{"formula": "Ge3Si", "sg": "P3m1", "case": "(11-20) surface, 7.9 Å film, hydrogen-capped", "xc": "PW91", "remark": "doubtful: it includes the strain energy of another functional's geometry", "surface energy relative to the bulk and H2 molecules [J/m²]": 0.284}
{"formula": "orthorhombic GeNi", "sg": "Pnma", "case": "(1 0 0) slab, thickness t = 5.4 Å", "xc": "GGA-PBE", "mean distance to the nearest neighbour [Å]": 2.356, "distance between the film's outermost nuclei [Å]": 4.879, "shortest distance between two atoms [Å]": 2.315}
{"formula": "CoFe6Mn", "sg": "P4/mmm", "case": "Pd at the Co position (Pd_Co), on 1 of 4 sublattice sites", "xc": "PET-OMat-S (machine-learned potential)", "substitution energy [eV]": 0.5}
{"formula": "BIr3Li3Zr2", "sg": "R3m", "case": "C at the B position (C_B), on 1 of 4 sublattice sites", "xc": "GGA-PBEsol", "substitution energy [eV]": 0.9}
{"formula": "SiGe", "sg": "P1", "case": "neutral Si vacancy (site 4 of 4), 32-atom cell", "xc": "GGA-PBE", "remark": "doubtful: the moment doesn't fit the electron count, so bands are partly filled on this k-mesh", "net spin moment of the cell [μB]": 0.508, "largest spin moment on one atom [μB]": 0.130}
{"formula": "Hf2N5Zr3", "sg": "R-3m", "xc": "PET-MAD-S 1.6 (machine-learned potential)", "energy of formation [eV per atom]": -2.0}
{"formula": "Ba2IrO4", "sg": "I4/mmm", "case": "(001) surface, 13.1 Å film", "xc": "DFT-LDA", "mean distance to the nearest neighbour [Å]": 2.182, "distance between the film's outermost nuclei [Å]": 10.55, "shortest distance between two atoms [Å]": 1.973}
{"formula": "NiPdSi2", "sg": "Pmn21", "case": "(0 1 0) slab, thickness t = 16.1 Å", "xc": "DFT-LDA", "density of states within about 0.2 eV of the Fermi level [states/eV per atom]": 0.396}
{"formula": "Bi2MnSe4", "sg": "P-1", "xc": "GGA-PBEsol", "remark": "not the ground state", "theoretical gap between filled and empty levels [eV]": 0.107}
{"formula": "CaF2Na2O", "sg": "P4/mmm", "case": "Ag at the Na position (Ag_Na), on 1 of 8 sublattice sites", "xc": "PW91", "substitution energy [eV]": 2.2}
{"formula": "F6NiRb2", "sg": "Fm-3m", "xc": "GGA-PBEsol", "volume [Å³ per atom]": 16, "experimental value": "volume = 16.83 Å³/atom (diffraction)"}
{"formula": "Ge2NiPd", "sg": "Pmn21", "xc": "AM05", "remark": "doubtful: it includes the strain energy of another functional's geometry", "energy of formation [eV per atom]": -0.4}